Computed values

* cubic CaHfO3 (calcium hafnium oxide) (Pm-3m), same cell size and shape as CaTiO3: HSEsol calculated Eg 5.4 eV
* trigonal LaYO3 (lanthanum yttriate) (P3m1): PBE calculated Eg 4.1 eV
* monoclinic MgCd3O4 (Cm): PBE calculated Eg 0.3 eV
* rutile GeO2 (P42/mnm), -0.8% uniaxial strain along [100]: HSE06@PBE calculated Eg 3.4 eV [lab value: unstrained GeO2 (rutile, P42/mnm): band gap = 4.68 eV]
* trigonal CdHgS2 (P3m1): HSE06 calculated Eg 1.2 eV
* triclinic Sc3Al2InN6 (P-1), ordered P-1 structure with 36% unlike-atom pairs: r²SCAN calculated Eg 1.8 eV
* ScBiIn2O6 (P-3m1), on the lattice of YBiIn2O6: revPBE calculated Eg 1.4 eV
* cubic BaMoO3, 10 GPa: PW91+U calculated Eg 0.0 eV
* BiSb5Se9, 2D sheet: WC calculated Eg 0.6 eV
* GeBiSbSe4, 2D sheet: HSE06@PBE calculated Eg 0.5 eV
* cubic SrRuO3 (Pm-3m), at 5 GPa: HSE06 calculated Eg 0.0 eV [lab value: SrRuO3 (phase not stated) at ambient pressure: band gap = 0 eV (metallic, no gap)]
* tetragonal K3HI2 (P4/mmm): GW (G0W0 from PBE) calculated Eg 5.6 eV
* monoclinic Mo4SeTe7 (Pm): rev-vdW-DF2 calculated Eg 0.7 eV
* hexagonal Ge3P4 (P63/m): revPBE calculated Eg 0.0 eV
* tetragonal InAlP2 (P-4m2): GW (G0W0 from PBE) calculated Eg 2.3 eV [lab value: In0.5Al0.5P (zincblende random alloy, F-43m): smallest direct gap = 2.6 eV (film, low-temperature optical absorption)]
* InAlO3 (R3c), -0.5% biaxial strain in the (11-20) plane: BLYP+D3 calculated Eg 2.6 eV
* trigonal In5Ga3Se6S2 (P3m1), uniaxial strain ε = +1.6% along [0001]: HSE06@PBE calculated Eg 1.3 eV
* trigonal Ga4TeSe3 (P3m1), (0001)-plane biaxial strain: +1%, cell clamped out of plane: GW (G0W0 from PBE) calculated Eg 0.9 eV
* Sr3CaPtO6 (R-3c): WC+SOC calculated Eg 2.3 eV
* orthorhombic HfZrTi2Si8 (Amm2), biaxially strained by +1% in the (001) plane: SCAN calculated Eg 0.0 eV
* tetragonal SrCaTi2O6 (I-42m): PBEsol calculated Eg 2.1 eV
* cubic strontium difluoride (Fm-3m), (110)-plane biaxial strain: +1.6%, cell clamped out of plane: GW (G0W0 from PBE) calculated Eg 10.0 eV
* monoclinic Ti6C5N (C2/m): optB88-vdW calculated Eg 0.0 eV
* tetragonal Sc3In2N5 (I4/mmm), uniaxial strain ε = +2.25% along [001]: rVV10 calculated Eg 0.5 eV